Computed values

crystal; symmetry; case; theory; result; measured
trigonal ordered Zr0.5Ti0.5As; No. 164; -; GGA-PBEsol; "density of states within about 0.2 eV of the Fermi energy 0.710 states/eV per atom; Hill-averaged shear modulus G_H 42.53 GPa; E_Hill 114.4 GPa; elastic stiffness coefficient c11 181.2 GPa; elastic stiffness coefficient c12 88.14 GPa; elastic stiffness coefficient c13 93.98 GPa"; -
orthorhombic Y2Ni2Ga; No. 71; -1.5% biaxial strain parallel to (001); r²SCAN; "density of states within about 0.2 eV of the Fermi energy 0.648 states/eV per atom; elastic strain energy 3.480 meV per atom; average in-plane stress (tensile positive) -2.141 GPa"; -
rhombohedral Cd2Au3Si; No. 166; at the lattice parameters of Cd2Ni3Si; rSCAN; density of states within about 0.2 eV of the Fermi energy 0.167 states/eV per atom; -
L12 PdCu3; -; at a pressure of 4.5 GPa; HSE; "density of states within about 0.2 eV of the Fermi energy 0.281 states/eV per atom; Fermi-surface average of v_F 9.169 10⁵ m/s"; -
trigonal Co2SiGe2; No. 164; at the lattice parameters of Co2GaGe2; HSE12s+SOC; density of states within about 0.2 eV of the Fermi energy 0.280 states/eV per atom; -
trigonal PbGe5Si2; No. 156; -; SCAN; density of states within about 0.2 eV of the Fermi energy 0.120 states/eV per atom; -
hexagonal Fe3Sn; -; -; GGA-PBEsol; "density of states within about 0.2 eV of the Fermi energy 0.643 states/eV per atom; spin polarization ratio near the Fermi energy -8.10 %; maximum atom-resolved spin moment 2.240 Bohr magnetons"; ordered moment = 2.27 μB (single crystal, for Fe, 2 K, SQUID saturation magnetisation per Fe)
Ru2Si3; I4/mmm; -; r²SCAN; "density of states within about 0.2 eV of the Fermi energy 0.404 states/eV per atom; spin polarization ratio near the Fermi energy -14.89 %; maximum atom-resolved spin moment 0.583 Bohr magnetons"; -